Calculated properties

| Crystal | Space group | Case | Functional | Remark | Result | experimental value |
|---|---|---|---|---|---|---|
| LaYN2 | R-3m | - | HSE06@PBE | - | calculated band gap 1.08 eV | - |
| thallium(I) bromide (TlBr) | - | ultrathin sheet | PW91 | - | electron affinity (EA) 2.49 eV | - |
| NbWCN | Pmm2 | - | GGA-PBEsol | - | electronic density of states near the Fermi level (within about 0.2 eV) 0.119 states/eV per atom | - |
| RuRhNiAl3 | P4mm | - | r²SCAN | doubtful: it includes the strain energy of another functional's geometry | E_f -0.90 eV atom⁻¹ | - |
| PbSc2SnO6 | P4/mmm | - | r²SCAN | - | electronic density of states near the Fermi level (within about 0.2 eV) 0.482 states/eV per atom | - |
| SnSi2 | Imm2 | - | GGA-PBEsol | doubtful: it includes the strain energy of another functional's geometry | E_f 0.12 eV atom⁻¹ | - |
| AgCu2In | F-43m | - | GGA-PBE | - | E_f 0.08 eV atom⁻¹ | - |
| GaAl2B2As5 | Imm2 | - | r²SCAN | - | calculated band gap 0.67 eV | - |
| CuSbCl2I2 | P3m1 | under an applied pressure of 1 GPa | DFT-LDA | - | electronic density of states near the Fermi level (within about 0.2 eV) 0.619 states/eV per atom | - |
| Mn3Fe9Co4 | Pmmm | - | SevenNet-l3i5 (machine-learned potential) | - | E_f -0.03 eV atom⁻¹ | - |
| Cu5CoSn2 | Pmm2 | - | GGA-PBE | - | E_f 0.06 eV atom⁻¹ | - |
| RbAu3O2 | P-3m1 | - | GGA-PBEsol | - | frequency of the lowest Γ-point optical mode (negative values denote imaginary frequencies) 31.07 cm-1 | - |
| rhodium metal (Rh) | - | - | GGA-PBE | - | electronic density of states near the Fermi level (within about 0.2 eV) 1.371 states/eV per atom; average Fermi velocity 5.839 10⁵ m/s; VRH shear modulus G 153.5 GPa; VRH Young's modulus 384.5 GPa; c11 412.7 GPa; c12 182.0 GPa | shear modulus 154.2 GPa, Young's modulus 378 GPa, C11 413 GPa (fcc, 300 K), C12 194 GPa (single crystal) |
| Tl2MnF6 | P42/mnm | - | r²SCAN | - | maximum local spin moment 4.250 Bohr magnetons | - |
| B2 NiTi | Pm-3m | - | GGA-PBEsol | - | volume 13.1 Å³/atom | NiTi (P21/m): volume 13.68 Å³/atom (diffraction) |
| VHf2NbO8 | Cmm2 | - | r²SCAN | - | maximum local spin moment 1.739 Bohr magnetons | - |
| Bi8Se3S | P3m1 | - | PW91 | doubtful: it includes the strain energy of another functional's geometry | E_f -0.15 eV atom⁻¹ | - |
| BaCaTi2O6 | P4/mmm | - | GGA-PBEsol | - | electron effective mass m* 0.55 m0 | - |
| Hf2ZrSiO8 | Amm2 | - | GGA-PBE | doubtful | hole effective mass (harmonic mean over directions) 4.669 m0 | - |
| PbSi3C2Ge2 | P3m1 | - | GGA-PBE | doubtful: it includes the strain energy of another functional's geometry | E_f 0.25 eV atom⁻¹ | - |
| NbCoSn | F-43m | -0.75% (001) biaxial strain | r²SCAN | - | calculated band gap 1.17 eV | - |
| Nb2CoAlS2 | Pm | - | DFT-LDA | doubtful: it includes the strain energy of another functional's geometry | E_f -0.80 eV atom⁻¹ | - |
| cubic perovskite LAO | - | uniaxial strain ε = +2% along [110] | GW (G0W0@PBE) | - | calculated minimum direct band gap 4.688 eV | unstrained LaAlO3 (perovskite, R-3c): band gap 5.6 eV |
| indium germanate (In2Ge2O7) | Fd-3m | +2% (001) biaxial strain | DFT-LDA | - | volume 10.6 Å³/atom | unstrained In2Ge2O7 (C2/m): volume 12.73 Å³/atom (300 K, diffraction) |